Sr₃As₂ (strontium arsenide) (Pnma) by DFT (r2SCAN) => volume 32.4 Å³ per atom
RhAl₂Se₅ (Pmn2₁) by r²SCAN+rVV10 => volume 23.3 Å³ per atom
CuO (cupric oxide) (P6₂22) by r²SCAN+U => volume 9.8 Å³ per atom; vs measured: CuO (C2/c): volume = 10.13 Å³/atom (diffraction)
Ta₂O₃ (P4/m) by r²SCAN+rVV10 => volume 12.0 Å³ per atom
antiperovskite SnSr₃O (Pm3̄m) by r²SCAN+rVV10 => volume 26.9 Å³ per atom
C2NF3 (P21/c) by HSE06+D3 => volume 15.7 Å³ per atom
Ge₂S₃F₂ (P2₁/c) by DFT (r2SCAN) => volume 22.6 Å³ per atom
B8 magnesium telluride by r²SCAN+rVV10 => volume 26.0 Å³ per atom; vs measured: MgTe (P63mc): volume = 33.00 Å³/atom (diffraction)